1. Ir1 O4 Ru1 (space group Cmmm, no. 65), N atom occupying an O lattice site (N(O)) (next to 2 Ir and 1 Ru), 1-in-16 doping, with -1.5% equibiaxial strain parallel to (100), a {110} plane of the underlying tetragonal lattice: PBEsol lattice parameter along the a axis 6.232 Å, lattice parameter b 6.383 Å, length of lattice vector c 3.087 Å, average bond length at the dopant site (3 nearest neighbors) 1.908 Å, relative change in volume per atom 0.090 %
2. Mo5 Nb2 Ti1 (space group Cm, no. 8), Ta atom occupying a Mo lattice site (Ta(Mo)) (next to 8 Mo, 5 Nb and 1 Ti), with 5% tantalum and -2.4% equibiaxial strain parallel to (001) in the ordered crystal's frame: PBE lattice parameter along the a axis 9.360 Å, lattice parameter b 4.409 Å, length of lattice vector c 6.513 Å, average bond length at the dopant site (14 nearest neighbors) 2.943 Å, relative change in volume per atom 0.370 %
3. Sn4S3Se (space group Imm2), Bi substituting for Sn (next to 5 S), 1 in 12: rev-vdW-DF2 lattice parameter along the a axis 4.146 Å, lattice parameter b 8.236 Å, length of lattice vector c 11.66 Å, average bond length at the dopant site (5 nearest neighbors) 2.837 Å, relative change in volume per atom 0.146 %
4. Ni2B (dinickel boride) (space group I4/mcm, no. 140), C atom occupying a B lattice site (C(B)), sublattice concentration 1/8: PBEsol lattice parameter along the a axis 4.898 Å, length of lattice vector c 4.240 Å, average bond length at the dopant site (10 nearest neighbors) 2.107 Å, relative change in volume per atom -0.162 %
5. C1 N2 Ta3 (space group Amm2, no. 38): PBE lattice parameter along the a axis 2.935 Å, lattice parameter b 9.233 Å, length of lattice vector c 5.222 Å, ρ_calc 13.68 g/cm³, average nearest-neighbor distance ⟨dNN⟩ 2.103 Å, shortest nearest-neighbor distance 2.050 Å
6. Al3 As1 P2 (space group P3m1, no. 156): PBE lattice parameter along the a axis 3.939 Å, length of lattice vector c 19.41 Å
7. LuYTa2O8 (space group C2): r2SCAN lattice parameter along the a axis 6.953 Å, lattice parameter b 10.90 Å, length of lattice vector c 5.042 Å, β (conventional cell) 130.8 deg
8. monoclinic Nb6C5: PBE lattice parameter along the a axis 5.493 Å, lattice parameter b 9.492 Å, length of lattice vector c 5.482 Å, ρ_calc 7.619 g/cm³, average nearest-neighbor distance ⟨dNN⟩ 2.147 Å, β (conventional cell) 109.7 deg; vs measured: a = 5.447, b = 9.435, c = 5.447 Å (diffraction, on the paper's own axes)